Calculated properties

| compound | space group | system | measured | method | remark | result |
|---|---|---|---|---|---|---|
| InGaAs2 | I-42m | tin substitutional on indium (site 1 of 2), 1 out of 8 | - | DFT-PBEsol | doubtful | substitution energy 0.69 eV |
| WVS4 | Pmma | sheet, 1 monolayer | - | DFT-r2SCAN | - | density of states within about 0.2 eV of the Fermi energy 0.442 states/eV per atom |
| In2GaAl2N5 | I-4m2 | neutral gallium-on-aluminum antisite, 50-atom host supercell, chemical potentials taken from the elemental phases | - | r²SCAN+D4 | - | formation energy E_f 1.86 eV |
| full-Heusler MgPd2Sb | - | (110) slab, film 4.6 angstroms in thickness | - | MGGAC | - | E_vac − EF 4.17 eV |
| Zn2SiO4-V | Imma | cadmium substitutional on zinc (site 2 of 3), 1 out of 8 | - | r²SCAN+D3(BJ)-ATM | - | substitution energy 1.02 eV |
| Ga2Al5As7 | Imm2 | neutral oxygen interstitial, 28-atom host supercell, chemical potentials taken from the elemental phases | - | SevenNet-l3i5 (machine-learned potential) | - | formation energy E_f -1.38 eV |
| BaIrPtGa2 | P4/nmm | (100) slab, film 4.4 angstroms in thickness | - | DFT-r2SCAN | - | E_vac − EF 3.13 eV |
| GaAsO4 | C2221 | (110) surface, 10.0 Å film | - | DFT-r2SCAN | - | mean nearest-neighbour distance 1.714 angstrom; distance between the top and bottom atomic planes of the slab 7.167 angstrom |
| stannite Cu2ZnGeS4 | I-42m | gold substitutional on germanium, 1 out of 4 | undoped Cu2ZnGeS4 (stannite, I-42m): band gap = 2.25 eV (300 K, direct) | DFT-HSE06 | - | calculated largest spacing between adjacent energy levels near the Fermi level 1.108 eV; calculated HOMO-LUMO energy gap ΔEHL 0.000 eV |
| MnRhCoZn | F-43m | (110) slab, film 6.1 angstroms in thickness | - | DFT-r2SCAN | doubtful | E_vac − EF 4.53 eV |
| Zr3TiMo2N6 | P-1 | neutral nitrogen vacancy (next to 1 Mo, 2 Ti and 3 Zr), 36-atom supercell | - | MS-B86bl | - | density of states within about 0.4 eV of the Fermi energy 0.415 states/eV per atom |
| Rb2HgO2 | I4/mmm | (110) slab, film 11.6 angstroms in thickness | - | DFT (LDA) | - | calculated energy band gap 1.99 eV |
| Sc6MoAs2 | P-62m | (10-10) slab, film 6.3 angstroms in thickness | - | DFT-r2SCAN | - | E_vac − EF 2.95 eV |
| TiNb2Mo3 | Amm2 | (010) slab, film 4.6 angstroms in thickness | - | DFT-PBEsol | - | E_vac − EF 4.53 eV |
| Hf2PtSe3Te3 | - | neutral tellurium vacancy (site 1 of 3) in a sheet, 27-atom host supercell, chemical potentials taken from the elemental phases | - | DFT-r2SCAN | - | formation energy E_f 1.09 eV |
| La2Zn4Ga3Sn | C222 | Sr substituting for La, 1 in 6 | - | SevenNet-l3i5 (machine-learned potential) | - | substitution energy 0.66 eV |
| CuInO3 | R3m | (11-20) surface, 10.2 Å film | - | DFT-PBEsol | doubtful: the cells may differ in a second way, such as a distortion that only some of them made, so their differences needn't come from the stated change | electron affinity χ 5.79 eV |
| La2Ru3Ni | R-3m | - | - | DFT-HSE06 | - | density of states within about 0.4 eV of the Fermi energy 0.491 states/eV per atom |
| NbWGeSi3 | P4mm | neutral W vacancy, 24-atom cell, from the pure elements | - | vdW-DF3-opt1 | - | formation energy E_f 3.44 eV |
| LaCu2InO4 | P-3m1 | (11-20) slab, film 9.0 angstroms in thickness | - | BLYP+D3 | - | electron affinity χ 3.21 eV |
| ZnPo | F-43m | (110) surface, 6.7 Å film | - | DFT-PBEsol | - | IP 4.77 eV |
| YMoN3 | Pmc2_1 | - | - | r²SCAN+D3(BJ) | - | electron effective mass m* 1.17 m0 |
| Ca4AsP7 | Cm | - | - | AM05 | - | density of states within about 0.4 eV of the Fermi energy 0.190 states/eV per atom |
| FeSi | Pm-3m | germanium substitutional on silicon, 1 out of 16 | - | DFT (LDA) | doubtful: it includes the strain energy of another functional's geometry | substitution energy 1.30 eV |
| YMnAu4 | P4/mmm | (110) slab, film 5.0 angstroms in thickness | - | DFT-PBEsol | - | magnetization M 0.72 Bohr magnetons per atom |
| X1-Gd2SiO5 | - | neodymium substitutional on gadolinium (9-fold site), 1 out of 8 | undoped Gd2SiO5 (P21/c): band gap = 5.95 eV | DFT-PBEsol | - | calculated largest spacing between adjacent energy levels near the Fermi level 1.655 eV; calculated HOMO-LUMO energy gap ΔEHL 0.602 eV |
| TaNbW2 | F-43m | Zr substituting for Ta, 25% Zr | - | DFT (LDA) | - | density of states within about 0.4 eV of the Fermi energy 0.759 states/eV per atom |
| Na3Ca2TaO6 | Fddd | chlorine substitutional on oxygen (site 1 of 2), 1 out of 12 | - | DFT-PBEsol | - | substitution energy 4.05 eV |
| Hf2TiNi | P4/mmm | - | - | r²SCAN+rVV10 | - | density of states within about 0.4 eV of the Fermi energy 1.042 states/eV per atom |
| AgAu5Cu10 | Immm | - | - | DFT-r2SCAN | - | mass density 12.98 g/cm3; mean nearest-neighbour distance 2.640 angstrom; lattice parameter a 7.472 angstrom; lattice parameter b 7.656 angstrom; lattice constant c 7.731 angstrom; mean separation ⟨d⟩ between gold and its 12 closest neighbors 2.701 angstrom |
| Rh2Pt | I4/mmm | - | - | mBEEF | - | calculated energy band gap 0.00 eV |
| VPd5 | Cmmm | (100) surface, 3.8 Å film | - | DFT-PBEsol | - | surface energy per unit area 1.92 J/m² |